Simulation summary

AlGaO₃ [Cm], under biaxial strain of +1% in the (001) plane by GGA-PBE -> calculated smallest direct gap 2.959 eV [measured: AlGaO3 (alloy, R-3c): band gap = 6.45 eV (film, XPS energy-loss onset)]
Cd2HgF6 [C2/m] by GGA-PBE (remark: doubtful: it includes the strain energy of another functional's geometry) -> formation energy -1.89 eV per atom
CdMgGeSiO₆ [R3] by GGA-PBEsol -> hole mass (harmonic mean over directions) 1.992 m_e
BaMnS3 [P63/mmc] by PET-OMat-S (machine-learned potential) -> formation energy -1.20 eV per atom
Sr2TlAsI2 [P-6m2], +2.25% biaxial strain in the (0001) plane, other dimensions held by PET-MAD-S 1.6 (machine-learned potential) -> energy relative to the unstrained cell 6.479 meV/atom, mean in-plane stress, positive in tension 1.135 GPa
Li3VO4 [Pmn21], +0.75% biaxial strain in the (001) plane by LDA -> calculated band gap 3.94 eV [measured: unstrained Li3VO4 (Pmn21): optical gap = 3.87 eV (single crystal, UV-visible transmission edge)]
ZnTa2O6 [P42/mnm] by LDA -> hole mass (harmonic mean over directions) 1.861 m_e
Zr₃SrBa₂O₉ [Cmmm] by GGA-PBE -> calculated smallest direct gap 3.511 eV
SnGe₇ [Pmm2], under biaxial strain of -0.8% in the (001) plane by GGA-PBE -> volume 25.1 Å³ per atom
MnGeO₄ [Cmmm] by GGA-PBE -> hole mass (harmonic mean over directions) 1.644 m_e, largest spin moment on one atom 2.614 μB
AlTi₃HfN₃ [P-3m1] by HSE -> calculated band gap 0.00 eV
ZnSnO3 [R32], started as R32 by revPBE (remark: doubtful: it includes the strain energy of another functional's geometry) -> formation energy -1.33 eV per atom
AlB2N3 [Fmm2] by r2SCAN+rVV10 -> calculated band gap 2.65 eV
MgZn [P-6m2], +1.5% biaxial strain in the (0001) plane by LDA -> lattice constant a 3.043 Å, lattice constant c 4.341 Å, density 4.280 g/cm³, mean distance to the nearest neighbour 2.792 Å, shortest distance from Zn to its first shell of neighbours 2.792 Å, longest distance from Zn to its first shell of neighbours 3.043 Å
Pb2SeTe [P4/mmm], +1.5% uniaxial strain along [110] by GGA-PBE -> mean transverse strain -0.106 %
GaAl₅N₆ [P31m] by PET-MAD-S 1.6 (machine-learned potential) -> elastic constant C44 112.5 GPa, Poisson's ratio (Hill average) 0.236, Vickers hardness (empirical estimate) 18.67 GPa, longitudinal speed of sound in a polycrystal 9.731 km/s, transverse speed of sound in a polycrystal 5.722 km/s, elastic Debye temperature 860.2 K
TaScO₄ [P2/c], pressurized to 10 GPa by PET-OMAD-S (machine-learned potential) -> volume 10.9 Å³ per atom
4H-Ge, +3.6% shear deformation between [1-100] and [11-20] by r²SCAN -> energy relative to the unstrained cell 5.261 meV/atom, shear stress 2.049 GPa
NbP [P-6m2] by SevenNet-l3i5 (machine-learned potential) -> shear modulus (Hill average) 125.4 GPa, Young's modulus (Hill average) 307.1 GPa, energy relative to the I41md structure -29.01 meV/atom, Poisson's ratio (Hill average) 0.225, longitudinal speed of sound in a polycrystal 7.427 km/s, transverse speed of sound in a polycrystal 4.425 km/s
Al₆GaAs₅Sb₂ [R3m], under biaxial strain of +1.6% in the (0001) plane by GFN1-xTB (tight binding) -> volume 23.6 Å³ per atom
rutile TiO₂ [P4₂/mnm], uniaxially strained by +1% along [001] by Buckingham (force field) -> volume 10.2 Å³ per atom [measured: unstrained TiO2 (P42/mnm): volume = 10.41 Å³/atom (diffraction)]
Ga3P2Sb [I-4m2], -1.5% biaxial strain in the (110) plane by HSE06@PBE -> calculated band gap 1.16 eV [measured: Ga3P2Sb (alloy, F-43m): band gap = 1.65 eV (film)]
Zr4Al2CN [P-3m1], -1.2% biaxial strain in the (0001) plane by GGA-PBEsol -> strain normal to the (0001) plane 0.982 %
tetragonal PbTiO3 [P4mm], -0.8% uniaxial strain along [001] by GGA-PBE -> volume 14.0 Å³ per atom [measured: unstrained PbTiO3 (P4mm): volume = 12.62 Å³/atom (298 K, diffraction)]